Simulation summary

Fe2Si (P4/mmm), Os substituting for Fe (next to 12 Fe and 2 Si), 1 in 16 | DFT (PBEsol) | lattice constant a 2.696 angstrom | cell length c 8.626 angstrom | avg. dopant–NN distance (14 neighbors) 2.614 angstrom | relative change in volume per atom 0.141 %
Ti3Ir2PdZnIn2 (Amm2) | DFT (r2SCAN) | lattice constant a 3.051 angstrom | b-axis length 12.96 angstrom | cell length c 7.501 angstrom | mass density 10.41 g/cc | average nearest-neighbor distance ⟨dNN⟩ 2.621 angstrom | average distance from Ti to its 13 nearest neighbors 2.926 angstrom
Sr2RuNbO6 (strontium ruthenium niobium oxide) (Fm-3m, #225), Pd_Ru, substitution level 1/4 | DFT (r2SCAN) | lattice constant a 7.985 angstrom | avg. dopant–NN distance (6 neighbors) 2.029 angstrom | relative change in volume per atom 0.716 %
CsCu3O2 (P-3m1), Zn substituting for Cu, 1 in 18 | hybrid DFT (HSE06) | lattice constant a 5.317 angstrom | cell length c 5.640 angstrom | avg. dopant–NN distance (2 neighbors) 1.967 angstrom | relative change in volume per atom 1.720 %
La8As4PSe3 (R-3m, #166), K_La (next to 3 As and 3 Se), substitution level 1/16 | DFT (r2SCAN) | lattice constant a 8.732 angstrom | cell length c 21.34 angstrom | avg. dopant–NN distance (6 neighbors) 3.192 angstrom | relative change in volume per atom 1.106 %
La2H5 (I41/amd) | DFT (r2SCAN) | lattice constant a 5.589 angstrom | cell length c 11.34 angstrom
Al5AsSb4 (I-4, #82), Te_Sb, substitution level 1/16 | DFT (r2SCAN) | lattice constant a 9.602 angstrom | cell length c 6.078 angstrom | avg. dopant–NN distance (4 neighbors) 2.760 angstrom | relative change in volume per atom 0.033 %
AlSCl (P21/m), Zn substituting for Al, 1 in 8 | r²SCAN+D3(BJ) | lattice constant a 5.326 angstrom | b-axis length 3.656 angstrom | cell length c 7.370 angstrom | avg. dopant–NN distance (4 neighbors) 2.359 angstrom | relative change in volume per atom -0.973 %
CdZn5S6 (cadmium zinc sulfide) (R3, #146) | DFT (r2SCAN) | lattice constant a 6.695 angstrom | cell length c 18.98 angstrom
Hf4NbC2N3 (I4mm) | DFT (r2SCAN) | lattice constant a 3.208 angstrom | cell length c 22.79 angstrom
ScBaB2O6 (R-3, #148), C_B, substitution level 1/8 | DFT (r2SCAN) | lattice constant a 5.174 angstrom | cell length c 16.83 angstrom | avg. dopant–NN distance (3 neighbors) 1.281 angstrom | relative change in volume per atom -0.614 %
Li2FeBr4 (lithium iron bromide) (Cmmm, #65), Cr_Fe, substitution level 1/4 | hybrid DFT (HSE06) | lattice constant a 7.743 angstrom | b-axis length 11.29 angstrom | cell length c 3.789 angstrom | avg. dopant–NN distance (6 neighbors) 2.679 angstrom | relative change in volume per atom 0.344 %
Ba2UNiO6 (barium uranium nickel oxide) (Fm-3m, #225) | DFT (PBEsol) | lattice constant a 8.251 angstrom | mass density 7.892 g/cc | average nearest-neighbor distance ⟨dNN⟩ 2.225 angstrom | average distance from Ba to its 12 nearest neighbors 2.917 angstrom; vs measured: a = 8.336 Å (experimental value quoted from Galasso)
Fe-Co-Ni compound Fe2CoNi3 (P-3m1, #164) | DFT (PBEsol) | lattice constant a 2.461 angstrom | cell length c 12.16 angstrom | mass density 9.024 g/cc | average nearest-neighbor distance ⟨dNN⟩ 2.460 angstrom | min. internuclear distance 2.460 angstrom
Co3Pt4Ni2, (100) film, about 8 Å thick (on the ordered crystal's own axes) | DFT (PBEsol) | lattice constant a 3.725 angstrom | b-axis length 7.834 angstrom | average nearest-neighbor distance ⟨dNN⟩ 2.477 angstrom | distance between the outermost atomic planes 6.301 angstrom
Pt-Pd-Sn compound Pt6PdSn (P4/mmm, #123), Cd_Sn, substitution level 1/4 | DFT (r2SCAN) | lattice constant a 3.977 angstrom | cell length c 7.926 angstrom | avg. dopant–NN distance (12 neighbors) 2.825 angstrom | relative change in volume per atom -0.220 %